Calculated properties

crystal & symmetry & case & method & cell volume per atom [Å^3/atom] & observed \\
\hline
SrCaCoMoO6 & I-4 & - & r2SCAN & 11.9 & - \\
tetragonal AlNbC2 & P4/mmm, tetragonal & - & LDA & 10.3 & - \\
cubic LiNbRhTl & F-43m, cubic & - & r²SCAN0 & 15.7 & - \\
UCoGa5 & P4/mmm & +1% uniaxial strain along [001] & PBEsol+SOC & 16.6 & unstrained UCoGa5 (P4/mmm): volume = 17.24 Å³/atom (diffraction) \\
tetragonal Ca2Ir4InSi3 & P-4m2, tetragonal & - & HSE06 & 17.6 & - \\
Ca2TaO4 & I4/mmm & - & TM & 13.6 & - \\
trigonal ZrPd2O6 & P-31m, trigonal & - & mBEEF & 11.3 & - \\
MgGeN2 & R-3m & -0.5% uniaxial strain along [1-100] & r²SCAN+D3(BJ) & 9.3 & - \\